Computed values

tetragonal HgSn$_4$SeTe$_4$ (I4mm); PBEsol; near-Fermi-level density of states (DOS, window half-width ≈ 0.2 eV): 0.307 states/eV per atom
hexagonal Ti$_2$RhPtAl$_2$ (P$\bar{6}$m2); rev-vdW-DF2; formation energy per atom: -0.85 eV atom⁻¹
tetragonal NbCo$_3$Al$_2$ (P4/mmm); SevenNet-0 (machine-learned potential) (remark: without LO-TO splitting); highest Γ-point phonon frequency: 346 cm-1
monoclinic BeCdSn$_2$SbAs$_3$ (Cm), -3.6% biaxial strain in the (001) plane, other dimensions held; PBEsol; strain energy per atom: 29.84 meV per atom; half-trace of the in-plane stress tensor (compression negative): -5.515 GPa
tetragonal CGe$_2$Si$_5$ (I$\bar{4}$2m); PBEsol; cell volume per atom: 17.6 A^3/atom
hexagonal BaZnOPo (P6$_3$mc); r²SCAN (remark: doubtful: two programs disagree under PBEsol); orientationally averaged electronic relative permittivity ε$_r$,∞: 6.536; n$_{avg}$ (long-wavelength limit, mean over directions): 2.557
SrMgAgSn2 (I-4m2), +3% uniaxial strain along [001], other dimensions held; HSE06; near-Fermi-level density of states (DOS, window half-width ≈ 0.2 eV): 0.202 states/eV per atom; strain energy per atom: 7.028 meV per atom; σ$_{uniaxial}$ (tensile > 0): 2.665 GPa
orthorhombic Ta$_6$AgAu$_3$ (Amm2); PET-OMAD-S (machine-learned potential); formation energy per atom: -0.11 eV atom⁻¹
rhombohedral Mg$_5$ZnO$_6$ (R32), +1% biaxial strain in the (0001) plane; HSE06+BSE; 589 nm refractive index with excitonic contributions included: 1.845
Tl2In3P3S3 (Pm); PET-OMat-S (machine-learned potential); Voigt–Reuss–Hill shear modulus: 15.92 GPa; Hill Young's modulus E$_H$: 40.75 GPa; highest phonon frequency at q = 0 for the cell used in the calculation: 335.8 cm-1; In$_5$P$_3$S$_3$–Tl$_5$P$_3$S$_3$ mixing energy (Pmm2 endmembers as reference): 6.250 meV per atom; Poisson's ratio (Voigt–Reuss–Hill average): 0.280; polycrystalline longitudinal sound velocity: 3.231 km/s
tetragonal EuAg$_3$Ga (I4mm); r²SCAN; minimum optical phonon frequency ω$_{min}$ at the Γ point (imaginary modes negative): 72.07 cm-1
trigonal Hf$_2$SnS$_4$Se$_2$ (P$\bar{3}$m1), +3.6% shear strain between [0001] and [1-100]; HSE06+D3; average nearest-neighbor distance: 2.585 angstrom; shortest Hf–neighbor distance in the first coordination shell: 2.546 angstrom; distance from hafnium to the furthest atom in its first coordination sphere: 2.549 angstrom
SrAgPd2Ga (I-4m2); r²SCAN (remark: doubtful); bare c-axis plasma frequency ω$_p$,c: 2.348 eV; product of resistivity and electron mean free path along the c direction: 45.73 10⁻¹⁶ Ω m²
trigonal TiTa$_4$NbC$_6$ (P3m1); PBEsol; cell volume per atom: 10.8 A^3/atom
Cs3RbNa2P2 (P3m1); PET-OMAD-S (machine-learned potential) (remark: without LO-TO splitting); highest Γ-point phonon frequency: 173 cm-1
KGaSSe (C2/m); r2SCAN+rVV10; mean bond length between the K site and its 4 nearest neighbours: 3.237 angstrom
AgSnP (R3m); r2SCANh; calculated VBM–CBM gap: 1.57 eV
K3AuSe2 (R-3c); PET-OMAD-S (machine-learned potential); cell volume per atom: 34.0 A^3/atom [expt.: volume 34.49 Å³/atom (diffraction)]
tetragonal HfCuGa$_5$ (P4/mmm); vdW-DF3-opt1; formation energy per atom: -0.20 eV atom⁻¹
tetragonal CoNi$_2$MgC (P4/mmm); r²SCAN (remark: doubtful: the cells may be in different spin or electronic states, so their differences needn't come from the stated change); cell volume per atom: 10.7 A^3/atom
Cd3Zn3Te5Se (Cm); PET-OMAD-S (machine-learned potential) (remark: doubtful: it includes the strain energy of another functional's geometry); formation energy per atom: -0.31 eV atom⁻¹
trigonal SnPt$_2$Se$_6$ (P$\bar{3}$m1), +1% biaxial strain in the (0001) plane; r2SCAN+D3(BJ)+SOC; near-Fermi-level density of states (DOS, window half-width ≈ 0.2 eV): 0.098 states/eV per atom; strain energy per atom: 2.287 meV per atom; half-trace of the in-plane stress tensor (compression negative): 1.565 GPa
BaPt2Zn2 (I4/mmm); vdW-DF3-opt2; near-Fermi-level density of states (DOS, window half-width ≈ 0.2 eV): 0.366 states/eV per atom
tetragonal W$_2$RuNi (I4/mmm); PBEsol; near-Fermi-level density of states (DOS, window half-width ≈ 0.2 eV): 0.480 states/eV per atom; average band velocity magnitude at E$_F$: 6.276 10⁵ m/s; Voigt–Reuss–Hill shear modulus: 139.3 GPa; Hill Young's modulus E$_H$: 363.5 GPa; c$_{11}$: 410.4 GPa; c$_{12}$: 298.3 GPa
NbNi6Ga (P-6m2); r²SCAN (remark: doubtful); ρ$_{ab}$ (phonon-limited, 300 K): 71.68 μΩ cm; c-axis electron-phonon resistivity at 300 K: 31.71 μΩ cm; EPC constant λ: 0.272; electron mean free path λ (300 K): 7.257 nm
cubic LaYInAl (F$\bar{4}$3m); MS2; formation energy per atom: -0.49 eV atom⁻¹
Mg2Zn2S3Te (P3m1), at 6 GPa; PET-MAD-S 1.6 (machine-learned potential); cell volume per atom: 21.4 A^3/atom
Ba2Cd3AuGe4 (C222); PBEsol; near-Fermi-level density of states (DOS, window half-width ≈ 0.2 eV): 0.206 states/eV per atom; Voigt–Reuss–Hill shear modulus: 30.71 GPa; Hill Young's modulus E$_H$: 78.71 GPa; Poisson's ratio (Voigt–Reuss–Hill average): 0.281; polycrystalline longitudinal sound velocity: 3.604 km/s; v$_t$ (polycrystal): 1.987 km/s
TaIrAl (I4mm); HSE06; bulk modulus B$_0$: 228 GPa
tetragonal Pt$_2$AgAu$_5$ (I4/mmm); PBEsol; cell volume per atom: 16.4 A^3/atom
tetragonal Ru$_2$IrSi$_3$ (P4/mmm); PBEsol; near-Fermi-level density of states (DOS, window half-width ≈ 0.2 eV): 0.530 states/eV per atom; Voigt–Reuss–Hill shear modulus: 63.26 GPa; Hill Young's modulus E$_H$: 176.2 GPa; c$_{11}$: 317.8 GPa; c$_{12}$: 295.9 GPa; c$_{13}$: 207.9 GPa
cubic YAlF$_6$ (Fm$\bar{3}$m), +3% biaxial strain in the (001) plane; PBEsol (remark: without LO-TO splitting); highest Γ-point phonon frequency: 609 cm-1